First-principles data

(11-20)-oriented InAlO3 surface in R3m, 11.4 Å thick / DFT-LDA / calculated energy band gap 1.53 eV
Cd2SnO4 (dicadmium stannate), slab cut parallel to the (010) plane, ~10 Å thick, outermost Cd replaced by Ge / HSE06@PBE / calculated energy band gap 2.29 eV
ordered Hf0.5Ti0.25Zr0.25O2 in P-42m / HSE / calculated energy band gap 5.09 eV
Mo (molybdenum), slab cut parallel to the (001) plane, ~11 Å thick, outermost Mo replaced by W / r²SCAN / calculated energy band gap 0.00 eV
InAl2P3, (010) film, about 12 Å thick ({110} on the underlying cubic axes) / RPBE / calculated energy band gap 1.20 eV
(110)-oriented γ-copper monochloride surface, 7.5 Å thick / HSE / calculated energy band gap 3.16 eV [observed: bulk CuCl (F-43m): band gap 3.35 eV (298 K, direct)]
GaAlO3 in R-3, (0001) surface, 8.9 Å film / HSE06@PBE / calculated energy band gap 5.23 eV [observed: GaAlO3 (alloy, R-3c): band gap 6.45 eV (film, XPS energy-loss onset)]
(10-10)-oriented AuCuGe2 surface in P-3m1, 13.7 Å thick / GGA-PBEsol / calculated energy band gap 0.00 eV
BaFe2P2 in I4/mmm, (101) surface, 14.5 Å film / GGA-PBEsol (remark: doubtful) / calculated energy band gap 0.00 eV
HfSSe in P3m1, 2D sheet, 1 monolayer / HSE06@PBE / calculated energy band gap 1.54 eV
CaHfO2F2 in R3m, (11-20) surface, 7.4 Å film / GGA-PBEsol / calculated energy band gap 4.21 eV
Bi2O2Se (bismuth oxyselenide) in I4/mmm, (101) face, 3.7 Å thick / HSE06@PBE / calculated energy band gap 2.44 eV
WVSe2S2, 2D sheet / GGA-PBEsol / calculated energy band gap 0.00 eV
FeSb2 (iron diantimonide), slab cut parallel to the (010) plane, ~10 Å thick, outermost Sb replaced by P / revPBE / calculated energy band gap 0.00 eV
BiSbSeTe2 in C2/m, sheet, 1 layer / HSE06@PBE / calculated energy band gap 1.11 eV
CuPt-ordered Ga2PAs in R3m, (11-20) surface, 8.0 Å film / HSE06@PBE / calculated energy band gap 1.81 eV [observed: bulk Ga2PAs (alloy, F-43m): band gap 2.0 eV (300 K)]